DFT-r2SCAN gives Sr3Au8(1 1 0) in Immm (remark: perhaps lowered by a distortion) a surface energy per unit area of 0.66 J m-2.
SCAN gives hexagonal La2O3 in P-3m1 an atomic volume of 16.3 Å^3/atom. Experimentally, La2O3 (Ia-3) has a volume of 18.62 Å³/atom (diffraction).
DFT-r2SCAN predicts that BaSr2Ti2O7(1 0 1) in I4/mmm has a surface energy per unit area of 1.05 J m-2.
r2SCAN+rVV10 predicts that double perovskite Ca3TeO6(0 1 1) has a surface energy per unit area of 1.48 J m-2.
DFT-r2SCAN predicts that CaTi2SnO6 in Pmc2_1 has a bulk modulus K of 122 GPa.
AFQMC on cohesion (against r2SCAN+rVV10) predicts that ScAlCO in R-3m has an AFQMC correction to the cohesive energy of -0.23 eV per atom.
r2SCAN+U predicts that Ba3Cr2O8 in C2 has a formation energy of -2.69 eV per atom.
DFT-r2SCAN predicts that the (11-20) surface of Zr2IrAl3 in R-3m has a surface energy per unit area of 2.03 J m-2.
DFT-r2SCAN gives YMn2Ge2 in I4/mmm a saturation magnetic polarisation J_s of 0.00 T and a magnitude of the spin polarisation P at the Fermi energy of 0.00 %.
DFT-r2SCAN predicts that Na2Mg2Si2O7 in P-31m has a formation energy of -2.81 eV per atom.
r2SCAN+rVV10 gives MgMo3S4 in P-1 a formation energy of -0.99 eV per atom.
DFT-r2SCAN gives Ti7Ni3 in P4/mmm a ρ_calc of 5.77 g/cc, an energy relative to the most stable decomposition products of 14 meV per atom, an atomization energy per atom of 4.91 eV per atom and an electronic DOS g(E_F) of 0.79 per eV per atom. Measurements on Ti7Ni3 (amorphous) find a density of 5.54 g/cm³.
r2SCAN+DMFT at 600 K, paramagnetic predicts that Ca2TaMoO6 in P2_1/m has a largest equal-time local moment ⟨m_z²⟩^(1/2) from dynamical mean-field theory (DMFT) of 2.88 μ_B, a largest dynamically screened local magnetic moment along a single axis in the paramagnetic phase (DMFT) of 2.70 μ_B and a calculated energy gap of the paramagnetic state from dynamical mean-field theory of 1.4 eV.
DFT-r2SCAN predicts that Sr2HCl2F in P4/nmm has a formation energy of -2.71 eV per atom.
r2SCAN+rVV10 gives MgMnTe2 in P-4m2 a bulk modulus K of 40 GPa.
r2SCAN+rVV10 gives gudmundite (FeSbS) a modulus of rigidity of 108 GPa and an E of 255 GPa.
DFT-HSE06 predicts that BaTiN2 in P4/nmm has a calculated energy band gap of 1.74 eV.
diffusion Monte Carlo on cohesion (with LDA's fixed nodes, against r2SCAN) predicts that Ba3As14 in P2_1/c has a DMC correction to the cohesive energy of -0.05 eV per atom.
DFT-r2SCAN predicts that Cs3AuPb4 in Pmmn has a net spin moment of 0.00 μB/atom.
DFT-r2SCAN gives Sc2Fe3Ir in R-3m a ρ_calc of 8.15 g/cc, an energy relative to the most stable decomposition products of -20 meV per atom, an atomization energy per atom of 5.34 eV per atom and an electronic DOS g(E_F) of 0.38 per eV per atom.
DFT-HSE06 predicts that Ba2La2MgTiO8 in Cmmm has a net spin moment of 0.00 μB/atom.
HSE06 fit to orders gives Na3FeO3 in Cc (transition: Curie) a mean-field estimate of the Curie point from J_ij fitted to HSE06 spin-configuration energies of 482 K, a Weiss temperature θ from exchange constants fitted to HSE06 spin-configuration energies of -482 K and a spin-wave bandwidth (HSE06, total-energy mapping) of 50 meV.
DFT-r2SCAN predicts that L12 Ni3Ge has a modulus of rigidity of 99 GPa and an E of 256 GPa.
the RPA on the volume (on r2SCAN's orbitals) predicts that Th4BS3 in Cmmm has a volume in the random-phase approximation of 23.04 Å^3/atom.
derived from VASP (r2SCAN) and from the RPA on formation and cohesion (on r2SCAN's orbitals) predicts that NiIn5 in Pmma has an absolute difference between the RPA and DFT formation energies of 0.002 eV per atom.
r2SCAN+rVV10 gives V2O3(SO4)2 in C2/c a formation energy of -1.90 eV per atom.
r2SCAN+rVV10 gives elpasolite Cs2NaYF6 in Fm-3m an atomic volume of 17.9 Å^3/atom.
DFT-r2SCAN predicts that Sr2TeF2 in I4/mmm has a ρ_calc of 4.96 g/cc, an energy relative to the most stable decomposition products of 16 meV per atom and an atomization energy per atom of 4.86 eV per atom.
r2SCAN+DMFT at 600 K with a fixed double counting, paramagnetic gives Th6Mn23-type Lu6Fe23 a DMFT gap in the paramagnetic phase of 0.0 eV, a largest equal-time local moment ⟨m_z²⟩^(1/2) from dynamical mean-field theory (DMFT) of 2.35 μ_B and a largest dynamically screened local magnetic moment along a single axis in the paramagnetic phase (DMFT) of 1.81 μ_B.
DFT-r2SCAN gives LiBeN in P2_1/c a ρ_calc of 1.97 g/cc, an energy relative to the most stable decomposition products of -84 meV per atom and an atomization energy per atom of 4.39 eV per atom.
DFT-HSE06 gives Si2C6H18S in C2/c a calculated minimum direct band gap of 5.64 eV.
DFT-r2SCAN predicts that AgBr2Cl in Cm has a ρ_calc of 4.52 g/cc and an atomization energy per atom of 2.01 eV per atom.